DFT results

[the learned potential PET-MAD] Ti2Os in I4/mmm: energy above the crystal of the most stable alternative structure found, with both relaxed and evaluated by a machine-learned potential = -4 meV per atom
[r2SCAN+U] trigonal VTiF6 in P312: density ρ = 3.58 g/cc, decomposition energy (negative if stable) = 18 meV per atom
[r²SCAN] rhombohedral Cr3GaZn2Se8 in R-3m: density ρ = 5.55 g/cc, decomposition energy (negative if stable) = 34 meV per atom, energy of cohesion = 3.41 eV per atom
[a study of an altermagnet's splitting in HSE06 (with r2SCAN's k-mesh correction)] CrTcF8 in C2/c: HSE06 mean altermagnetic band splitting = 0.029 eV
[r²SCAN] antiperovskite AlSc3N: density ρ = 3.42 g/cc, energy of cohesion = 5.29 eV per atom, density of states at the Fermi level = 0.48 per eV per atom
[r²SCAN] cubic FeHf2 in Fd-3m: maximum atomic magnetic moment μ_max = 2.15 μB, spontaneous magnetization = 0.00 T, absolute value of the spin polarization at E_F = 0.0 %, energy gain of the FM state over the most stable alternative spin configuration = -7 meV per magnetic atom
[r²SCAN] LiCuCo4O8 in F-43m: magnetization M = 0.14 μB per atom
[DFT-LDA] RuPd2 in P-3m1: density ρ = 12.57 g/cc, density of states at the Fermi level = 1.78 per eV per atom
[r2SCAN+rVV10] Ge5As2S8 in Cm, no spin: ΔH_f = -0.18 eV per atom
[r²SCAN] monoclinic YLaBrCl2 in C2/m: theoretical bandgap = 0.52 eV
[r²SCAN] tetragonal FeMnBaAs2 in I-4m2: density ρ = 5.90 g/cc, decomposition energy (negative if stable) = 51 meV per atom, energy of cohesion = 3.92 eV per atom, density of states at the Fermi level = 0.43 per eV per atom
[r2SCAN+U] cubic Mn4Mg3CaO12 in Im-3: incompressibility = 212 GPa
[r²SCAN] orthorhombic InHg2SrTe4 in P222: density ρ = 6.82 g/cc, decomposition energy (negative if stable) = 59 meV per atom, energy of cohesion = 2.46 eV per atom
[DD-r2SCANH with spin-orbit coupling] Cs2CaBr4 in Pbam: lowest direct band-to-band transition energy minus band gap in DD-r2SCANH = 0.00 eV
[PBEsol+DMFT at 600 K with a fixed double counting, paramagnetic] cubic NiCoP in F-43m, double counting: fixed, kelvin: 600: PM-state E_gap (DMFT) = 0.0 eV, DMFT mass enhancement = 1.3, Sommerfeld constant per formula unit calculated within DMFT = 5.9 mJ/(mol K²), largest long-lived local moment along one axis in paramagnetic DMFT = 0.1 μB, largest unscreened (instantaneous) local moment along one axis within DMFT = 1.39 μB
[r2SCAN+rVV10] orthorhombic ZnK2Po2 in Ibam: atomic volume = 37.2 A^3/atom
[r²SCAN] monoclinic BeNa2Si5O12 in C2: atomic volume = 9.8 A^3/atom
[r²SCAN] tetragonal BiLiO2 in I4mm: atomic volume = 16.9 A^3/atom [experiment: BiLiO2 (Ibam): volume 14.51 Å³/atom (diffraction)]
[r2SCAN+rVV10] NaLi2ScBr6 in C2: magnetization M = 0.00 μB per atom
[GGA-PBE] monoclinic Mo3Lu2Si4 in P2_1/c: incompressibility = 163 GPa
[r2SCAN+rVV10] triclinic Ag3Li3Sb2S6 in P1: magnetization M = 0.00 μB per atom
[GGA-PBE] CsTaN2 in Pnma: magnetization M = 0.00 μB per atom
[r²SCAN] Pt2CuZn in P4/mmm: atomic volume = 13.8 A^3/atom
[r2SCAN+rVV10] cubic InTl2LiF6 in Fm-3m: magnetization M = 0.00 μB per atom